DFT results

| Crystal | Space group | Case | Method | Volume per atom [Å3/atom] | lab value |
|---|---|---|---|---|---|
| tetragonal AuIn$_{3}$ | P4/mmm, no. 123 | - | r2SCAN | 23.6 | - |
| hexagonal MoPt | P-6m2, no. 187 | -1% (0001) biaxial strain | PET-OMat-S (machine-learned potential) | 15.3 | - |
| orthorhombic Ta$_{3}$NbC$_{3}$Si | Immm, no. 71 | - | r2SCAN | 12.6 | - |
| chalcopyrite CuInSe2 | I-42d | +2% uniaxial strain along [001] | PET-OMAD-S (machine-learned potential) | 24.2 | unstrained CuInSe2 (I-42d): volume = 24.24 Å³/atom (diffraction) |
| trigonal VBGe$_{2}$ | P3m1, no. 156 | - | LDA | 14.3 | - |
| hexagonal CdSnSe$_{2}$ | P-6m2, no. 187 | at a pressure of 1.5 GPa | rVV10 | 32.6 | - |
| HfIrSi | P-62m | - | r2SCAN | 15.6 | - |
| monoclinic ordered Ba$_{0.5}$Sr$_{0.5}$Sn$_{0.75}$Si$_{1.25}$ | Cm, no. 8 | -3% (001) biaxial strain | MACE-MPA-0 (machine-learned potential) | 28.6 | - |
| trigonal ordered Si$_{1.5}$Ge$_{0.5}$C | P3m1, no. 156 | - | rev-vdW-DF2 | 13.9 | - |
| hexagonal Lu | P6$_{3}$/mmc, no. 194 | - | PBEsol | 27.5 | volume = 29.69 Å³/atom (diffraction) |
| Pb2TeS | R-3m | - | PBE | 31.0 | - |
| cubic TiSi | Pm-3m, no. 221 | - | PET-MAD-S 1.6 (machine-learned potential) | 14.6 | - |
| RuLaBa2O6 | R-3, rhombohedral | P = 1.5 GPa | PET-OMat-S (machine-learned potential) | 15.9 | RuLaBa2O6 (P-1) at ambient pressure: volume = 15.59 Å³/atom (diffraction) |
| tetragonal BaSr$_{2}$Ge$_{3}$O$_{9}$ | P4/mmm, no. 123 | - | rigid-ion Morse (force field) | 11.5 | - |
| monoclinic ZrTi$_{2}$N$_{3}$ | C2/m, no. 12 | ordered variant in C2/m | PBEsol | 10.2 | - |
| LiC | I41/acd | - | PBEsol+D3(BJ) | 11.2 | LiC (Immm): volume = 11.99 Å³/atom (diffraction) |
| trigonal Ca$_{2}$PF | P-3m1, no. 164 | - | PBE | 22.8 | - |
| hexagonal ordered CdS$_{0.5}$Se$_{0.5}$ | P-6m2, no. 187 | +1.2% (0001) biaxial strain | PBEsol | 21.7 | - |
| orthorhombic Cu$_{3}$Co$_{5}$ | Pmm2, no. 25 | - | PBE | 11.3 | - |
| B20 NiSi | P213 | - | PBEsol | 11.2 | NiSi (Pnma): volume = 12.15 Å³/atom (diffraction) |
| W3MoO12 | P4mm | +1.6% biaxial strain in the (001) plane | PBE | 14.6 | - |
| orthorhombic Ti$_{3}$NbSi$_{2}$Ge$_{2}$ | Pmmm, no. 47 | at a pressure of 16 GPa | PBE | 14.3 | - |
| hexagonal AlBNAs | P-6m2, no. 187 | +1% (0001) biaxial strain | PET-OMat-S+D3(BJ) (machine-learned potential) | 15.6 | - |
| cubic Ag$_{2}$S | Fm-3m, no. 225 | - | MS2 | 19.5 | Ag2S (P21/c): volume = 18.90 Å³/atom (diffraction) |